According to rVV10, monoclinic tetrathiafulvalene (C6H4S4) has a cell volume per atom of 13.6 A^3/atom. Measurements on it find a volume of 13.85 Å³/atom (98 K, diffraction).
At the DFT (PBEsol) level, HfS (I41md) shows a cell volume per atom of 16.6 A^3/atom.
According to DFT-LDA, AgGa2S3Br (Cm) has a cell volume per atom of 22.1 A^3/atom.
At the WC level, Ga5N2P2As (C2221) (remark: doubtful: it includes the strain energy of another functional's geometry) shows an enthalpy of formation of -0.23 eV atom⁻¹.
According to HSE06 hybrid DFT, BeAg2GeS4 (I-42m) (on the lattice of BeAg2SnS4) has a calculated E_g^dir of 1.703 eV.
At the MS1 level, L12 FePd3 (no spin) shows an average DOS within approximately ±0.4 eV of the Fermi level of 2.170 states/eV per atom and an energy difference E − E(FM start) of 2171 meV per Fe atom.
At the HSE06 hybrid DFT level, a sheet of WMoS3Se (+1% uniaxial strain in its plane, at right angles to a shortest lattice vector) shows a lateral strain ε_lat (in-plane) of -0.218 %.
According to DFT (PBEsol), RuFe3Zn4 (P4/mmm) has a cell volume per atom of 12.4 A^3/atom.
At the DFT (PBEsol) level, V2CSb (P63/mmc) (+3% biaxial strain in the (0001) plane) shows an average DOS within approximately ±0.2 eV of the Fermi level of 0.965 states/eV per atom, an E_strained − E_unstrained of 21.60 meV atom⁻¹ and a mean in-plane stress σ_∥ (positive = tensile) of 8.779 GPa.
According to PET-OMat-S (machine-learned potential), Au7Ge (Fm-3m) has a Voigt–Reuss–Hill shear modulus of 1.65 GPa, a Hill Young's modulus E_H of 4.93 GPa, a C11 of 109.7 GPa, a C12 of 106.2 GPa, a C44 of 1.60 GPa and a Poisson's ratio from the Hill-averaged bulk and shear moduli of 0.492.
At the MACE-MPA-0 (machine-learned potential) level, BaCaY4O8 (F-43m) shows an aggregate compressional wave velocity V_P of 5.898 km/s, a transverse elastic wave velocity in the polycrystal of 2.908 km/s and a Θ_D (elastic) of 376.8 K.
At the r2SCAN meta-GGA level, ZrNi2As2 (I4/mmm) shows an average DOS within approximately ±0.2 eV of the Fermi level of 0.498 states/eV per atom.
According to OFR2, CdScPS (R3m) has a directionally averaged hole effective mass (harmonic mean) of 1.807 m_e.
According to rVV10, Al3PAs2 (P-3m1) has a cell volume per atom of 18.5 A^3/atom.
According to rev-vdW-DF2, SiSe2 (Ibam) (-1.5% uniaxial strain along [100]) (remark: doubtful: it relaxed to a cell whose proportions differ from the given one's by over 8%) has a calculated energy gap of 1.40 eV. Measurements on unstrained SiSe2 (phase not stated) find a band gap of 2.4 eV.
At the DFT (PBEsol) level, Li7Cu (Fm-3m) shows a volumetric mass density of 1.387 g/cm³, an average nearest-neighbor distance of 2.873 Å, a length of lattice vector a of 8.127 Å and an average Li-site bond length (12 nearest neighbors) of 2.873 Å.
According to r2SCAN meta-GGA, cubic perovskite TlNiF3 (-1% biaxial strain in the (110) plane) has a net spin moment of 0.00 μ_B/atom. When unstrained TlNiF3 (6H, P63/mmc) is measured, the saturation moment per atom is 0.084 μB (77 K).
According to BEEF-vdW, Sr3Sc4O9 (R3) (on the lattice of Sr3Lu4O9) has a calculated E_g^dir of 3.655 eV.
At the r2SCAN meta-GGA level, Sr2CoTaO6 (Fm-3m) shows an energy at which optical absorption first reaches 10 per micrometre of 3.119 eV, a real part of the complex refractive index at 589 nm of 2.621, an extinction coefficient at 589 nm of 0.078 and a real part of the complex refractive index at 193 nm of 1.475.
At the r2SCAN meta-GGA level, VS (Pnma) (+0.8% uniaxial strain along [100]) shows a length of lattice vector a of 5.895 Å, a lattice constant b of 3.202 Å, a unit cell dimension c of 5.743 Å, a volumetric mass density of 5.086 g/cm³, an average nearest-neighbor distance of 2.327 Å and a minimum first-shell distance around V of 2.327 Å. As measured, VS (Pnma) has a = 5.854, b = 3.31, c = 5.825 Å (diffraction, on the paper's own axes). As measured, unstrained VS (hexagonal, P63/mmc) has a density of 4.89 g/cm³ (theoretical density).
According to PET-OMat-S (machine-learned potential), V2InGe (P4/mmm) (remark: without LO-TO splitting) has a maximum zone-center phonon frequency (no LO-TO splitting) of 263 1/cm.
At the r2SCAN meta-GGA level, Ba2MgSeO6 (Fm-3m) shows an optical transition energy (median) of 10.01 eV.
According to r2SCAN+D3(BJ), SbTeSe4 (C2/c) (+1.5% biaxial strain in the (001) plane) has a cell volume per atom of 27.3 A^3/atom.
According to r2SCAN meta-GGA, Fe3Pt2PdNi6 (Pmm2) (remark: doubtful: it includes the strain energy of another functional's geometry) has an enthalpy of formation of -0.18 eV atom⁻¹.